How well do first-principles methods describe C18H14N8 (P-1)?

Volume. Calculations give 9.67 Å³/atom with r2SCAN+rVV10. In the lab it is 10.39 Å³/atom (294 K, diffraction).